First-principles data

Li9O4 in P-31m | HSE06 | calculated band gap 3.30 eV
Sc3Ru4Sn in Im-3m, (411) surface | r²SCAN | surface energy 2.13 J/m²
MgGaAlO4 in P4122 | r²SCAN | formation energy -2.84 eV per atom
BaY6Si3B6O24F2 in P3m1 | HSE06 | calculated least direct gap 7.08 eV
K2AuAl3Te6 in C2/c, temperature: 300 | r²SCAN | lattice thermal conductivity in its best direction at 300 K by the Boltzmann equation in r2SCAN 0.48 W/(m K) | mean lattice thermal conductivity with one isotope of each element at 300 K by the Boltzmann equation in r2SCAN 0.38 W/(m K) | share of the heat-carrying phonons' scattering that is by four-phonon collisions at 300 K by the Boltzmann equation in r2SCAN 18.1 % | free path beyond which half of the heat is carried at 300 K by the Boltzmann equation in r2SCAN 23.5 nm | lattice thermal conductivity along a at 300 K by the Boltzmann equation in r2SCAN 0.48 W/(m K) | lattice thermal conductivity along b at 300 K by the Boltzmann equation in r2SCAN 0.43 W/(m K)
delafossite CuFeO2 | r²SCAN+rVV10 | volume 11.2 Å³ per atom [experiment: volume = 11.41 Å³/atom (diffraction)]
Sc2MoC3 (01-11) in P-3m1 | r²SCAN | work function 2.55 eV
GdAgTi2O6 in Pmc21 | HSE06 | calculated least direct gap 3.77 eV | calculated band gap with spin-orbit coupling 3.66 eV
Mg2InO2(BO3) in P2/m | PBEsol | net magnetic moment 0.00 μB per atom
Ti2TcRu in Fm-3m | r²SCAN | formation energy -0.70 eV per atom
double perovskite Ba2ScSbO6 | r²SCAN | bulk modulus 154 GPa
AgOCN (10-1) in P21/m | r²SCAN+rVV10 | ionization potential 5.99 eV
NbSiTe in P4/nmm | r²SCAN+rVV10 | calculated band gap 0.00 eV
Tl3AsS3 in R3m | r²SCAN+rVV10 | volume 26.4 Å³ per atom [experiment: volume = 26.41 Å³/atom (diffraction)]
TiSn6O8 in F-43m | r²SCAN | volume 20.2 Å³ per atom
Ni4Pt in I4/m, (101) surface | r²SCAN | work function 4.50 eV
OsSi7 in R-3 | HSE06 | calculated band gap 0.32 eV
LuHfAu4 in P4/mmm, gap: HSE06, wavelength: 273, period: 110, width: 33, height: 165 | r²SCAN, with independent particles | film's refractive index n at 273 nm 2.57 | film's extinction coefficient k at 273 nm 2.12
willemite-II Si3N4 | HSE06 with spin-orbit coupling where it matters, at 300 K | density-of-states mass of the electrons in HSE06 2.67 mₑ
stannite Cu2ZnGeS4 in I-42m | r²SCAN | formation energy -0.56 eV per atom
Sn5S6 in C2/m | r²SCAN+rVV10 | density 4.88 g/cm³ | energy above competing phases 91 meV/atom | cohesive energy 3.68 eV/atom | states at Fermi level 0.31 per eV per atom
MnAg3 in Pm-3m | r²SCAN | lowest plasma frequency of any direction 6.37 eV | highest plasma frequency of any direction 6.37 eV | plasma frequency along a 6.37 eV | plasma frequency along b 6.37 eV | plasma frequency along c 6.37 eV | root-mean-square Fermi velocity 8.14 10⁵ m/s
Mn2NiGa2B2 in P2/m, double counting: fixed, bands: r2scan, kelvin: 600 | r²SCAN+DMFT at 600 K with a fixed double counting | resistivity's change with a tenth of the assumed scattering rate 7 % | paramagnet's electronic thermal conductivity at 600 K by DMFT 8.4 W/(m K)
AgInS2 in P-4m2, temperature: 600, bands: hse06, carriers: holes, doping: 19 | r²SCAN's bands fitted to HSE06's (with spin-orbit coupling) | band gap of the bands used, in HSE06 with spin-orbit coupling 1.29 eV